HISS run on ScGaO3 (R-3c) finished: calculated lowest direct band-gap energy E_dir = 6.650 eV, orientationally averaged effective hole mass (harmonic average) = 1.197 mₑ
r²SCAN+D3(BJ) run on ZnTiO3 (Cmc21), +3% uniaxial strain along [010], other dimensions held finished: calculated lowest direct band-gap energy E_dir = 2.825 eV; vs expt.: unstrained ZnTiO3 (R-3): band gap 3.1 eV
DFT-HSE06 run on triclinic AlIn3N2PAs (P1), uniaxial strain ε = -3% along [001] finished: calculated lowest direct band-gap energy E_dir = 1.064 eV, strain energy = 6.659 meV atom⁻¹, uniaxial stress σ (positive in tension) = -3.646 GPa
r²SCAN50 run on monoclinic SnGeSi2O8 (C2/m) finished: calculated lowest direct band-gap energy E_dir = 8.468 eV
rVV10+SOC run on YHI2 (P63/mmc) finished: calculated lowest direct band-gap energy E_dir = 2.811 eV
SCAN+rVV10 run on AlNbO4 (Cmmm) finished: calculated lowest direct band-gap energy E_dir = 1.834 eV
DD-r²SCANH run on rhombohedral boron nitride, under 1.5 GPa pressure finished: calculated lowest direct band-gap energy E_dir = 7.206 eV; vs expt.: BN (hexagonal (layered), P63/mmc): smallest direct gap 6.42 eV (film, 300 K, photocurrent excitation spectroscopy)
DFT-HSE06 run on monoclinic Ba4RhAsBrCl (P2/m), uniaxial strain ε = +1% along [010] finished: calculated lowest direct band-gap energy E_dir = 1.477 eV
DFT-HSE06 run on rhombohedral Ga3BP4 (R3m), uniaxial strain ε = -1% along [0001] finished: calculated lowest direct band-gap energy E_dir = 1.543 eV
DD-RSH-CAM+SOC run on triclinic calcium zirconium lead oxide CaZrPbO5 (P-1) finished: calculated lowest direct band-gap energy E_dir = 4.245 eV
DFT-HSE06 run on half-Heusler ZrRuTe, uniaxial strain ε = +1.6% along [111] finished: calculated lowest direct band-gap energy E_dir = 1.806 eV, strain energy = 2.801 meV atom⁻¹, uniaxial stress σ (positive in tension) = 2.826 GPa
r²SCAN+rVV10 run on tetragonal silver cadmium gallium selenide AgCd2GaSe4 (I-4) finished: calculated lowest direct band-gap energy E_dir = 0.697 eV; vs expt.: AgCd2GaSe4 (Pmn21): band gap 1.7 eV (293 K, optical absorption edge)